DFT results

When a (001)-oriented rocksalt ZrN surface (9.2 Å thin film) is calculated with DFT (PBE), the work function is 2.2 eV. Measurements on ZrN (Fm-3m) find a work function of 3.9 eV.

When HfVO₄ (space group Cmmm, no. 65) is calculated with DFT (PBE), the unit-cell parameter a is 6.574 Å, the cell length b is 6.659 Å, the unit cell dimension c is 3.121 Å, the density is 7.134 g/cm³, the mean NN distance is 1.971 Å and the shortest interatomic distance is 1.926 Å.

We ran MACE-MPA-0 (machine-learned potential) on KNaTaAsO₆ (space group F4̄3m, no. 216) and found that its Hill-averaged shear modulus GH is 121.0 GPa, its E_VRH is 293.9 GPa, its ω_max(Γ) of the simulation cell is 824.1 cm⁻¹ and its Na₂TaAsO₆–K₂TaAsO₆ mixing energy (R3̄ endmembers as reference) is 11.60 meV per atom.

When a neutral oxygen-site vacancy (V_O) (next to 1 Ge and 2 Si) in SnGeSi₂O₈ (space group Cmm2, no. 35) (supercell of 24 atoms) is calculated with DFT (PBE), the average outward displacement of the defect's nearest neighbors is 0.024 Å and the largest displacement magnitude among host-lattice atoms is 0.545 Å.

When BaMoP₂O₈ (space group C2/m, no. 12) is calculated with SevenNet-l3i5 (machine-learned potential), the volume is 15 Å3/atom. As measured, it has a volume of 14.06 Å³/atom (diffraction).

We ran HSE06@PBE on a (112̄0)-oriented Ga₂AlP₃ surface (space group P3m1, no. 156) (3.9 Å thin film) and found that its ionization potential (IP) is 6.2 eV.

When ZrGeSi₄N₈ (space group Pm, no. 6) is calculated with DFT-LDA (remark: doubtful: it includes the strain energy of another functional's geometry), the ΔEf is -1.1 eV/atom.

When nickel replacing cobalt (Ni_Co) in full-Heusler FeCo₂In (site fraction 1/16) is calculated with DFT (PBEsol), the total magnetic moment per cell is 41.11 μ_B and the highest spin magnetic moment among all atomic sites is 2.822 μ_B.